Crystal	Symmetry	Case	Theory	Remark	Result	measured
Ga2InAsSb2	P3m1	-3% (10-10) biaxial strain	GGA-PBEsol	-	softest optical mode frequency at q = 0 (negative if unstable) 28.17 cm^-1	-
MnCoIrSn	Pmmm	-	r²SCAN	doubtful: it relaxed to a cell whose proportions differ from the given one's by over 8%	softest optical mode frequency at q = 0 (negative if unstable) 93.04 cm^-1	-
Mo3Sn	P4/mmm	-	N12	-	formation energy per atom 0.19 eV atom⁻¹	-
PdLi5	P-62m	-	SCAN+rVV10	-	mean density of states in a window of roughly ±0.2 eV centred on EF 0.319 states/eV per atom	-
Ge3As4	I-43d	fixed Zr3As4 cell	r²SCAN	doubtful: two programs disagree under PBEsol	average nearest-neighbor distance ⟨dNN⟩ 2.411 Å	-
YTeO	Cmce	-	HSE	-	calculated energy gap 0.00 eV	-
ullmannite-type BiIrS	-	-	LDA	-	formation energy per atom -0.38 eV atom⁻¹	-
NbCo2Cu	P4/mmm	-	HSE	-	calculated energy gap 0.00 eV	-
NiMoGe	Imma	-	GGA-PBEsol	-	mean density of states in a window of roughly ±0.2 eV centred on EF 0.646 states/eV per atom; arithmetic mean of the Voigt and Reuss shear moduli 107.0 GPa; aggregate Young's modulus Y (VRH) 279.1 GPa; ħω_p (directional average) 2.922 eV; direction-averaged ρλ 17.41 10⁻¹⁶ Ω m²; Poisson's ratio (Voigt–Reuss–Hill average) 0.303	-
Mg3ZnZr4Rh4	I4mm	-	HSE	-	volume 17.5 Å^3/atom	-
TiCu2BaS3Se	P1	-	r²SCAN+D3(BJ)-ATM	doubtful	average electronic part of the relative permittivity 7.479; direction-averaged n(0) 2.735	-
ZrCaN2	R-3m	under 12 GPa pressure	WC	-	calculated minimum direct band gap 0.819 eV	-
Nb2Al	I4/mmm	on the lattice of Nb2In	r²SCAN	-	average nearest-neighbor distance ⟨dNN⟩ 2.895 Å; average distance from the Al site to its 10 nearest neighbors 3.002 Å	-
AlGa2PSb2	P3m1	-	optB88-vdW	-	mean density of states in a window of roughly ±0.2 eV centred on EF 0.055 states/eV per atom	-
Cu3NiZr4	P4/mmm	-	r²SCAN	-	calculated energy gap 0.00 eV	-
PdPt2Rh	P4/mmm	-	PET-OMat-S (machine-learned potential)	-	softest optical mode frequency at q = 0 (negative if unstable) 79.00 cm^-1	-
Ru4Zr3HfSb4	P-43m	-	PET-MAD-S 1.6 (machine-learned potential)	-	arithmetic mean of the Voigt and Reuss shear moduli 34.46 GPa; aggregate Young's modulus Y (VRH) 94.17 GPa; highest Γ-point phonon frequency of the simulation cell 182.1 cm^-1; ΔE_mix vs. F-43m HfRuSb and F-43m ZrRuSb 1.258 meV atom⁻¹; Poisson's ratio (Voigt–Reuss–Hill average) 0.366; longitudinal wave velocity of the polycrystalline aggregate 4.298 km s⁻¹	-
Al2AgNaS4	I-4	-	MACE-MPA-0+D3(BJ) (machine-learned potential)	-	softest optical mode frequency at q = 0 (negative if unstable) 54.61 cm^-1	-
AlGaBaSe4	P4/nbm	+0.75% (001) biaxial strain	MACE-MPA-0 (machine-learned potential)	-	softest optical mode frequency at q = 0 (negative if unstable) 35.24 cm^-1	-
L10 PtV	-	-1% (001) biaxial strain	LAK	-	volume 14.2 Å^3/atom	unstrained PtV (P4/mmm): volume 14.08 Å³/atom (diffraction)
LaNiCuSi	P-6m2	on the lattice of SrNiCuSi	GGA-PBEsol	-	ρ(300 K) 49.4 μΩ·cm	-
BaSrGa4	F-43m	-	GGA-PBEsol	-	softest optical mode frequency at q = 0 (negative if unstable) 77.32 cm^-1; total EPC strength λ 0.901; electronic mean free path ℓ at 300 K 3.798 nm	-
ZnAgMg	I4mm	fixed MgRhZn cell	r²SCAN	-	average nearest-neighbor distance ⟨dNN⟩ 2.657 Å; average distance from the Ag site to its 14 nearest neighbors 2.861 Å	-
η-Sn4Au	Ccce	ε_[001] = +0.8%, uniaxial	r²SCAN+SOC	-	volume 25.5 Å^3/atom	unstrained Sn4Au (Aea2): volume 24.84 Å³/atom (diffraction)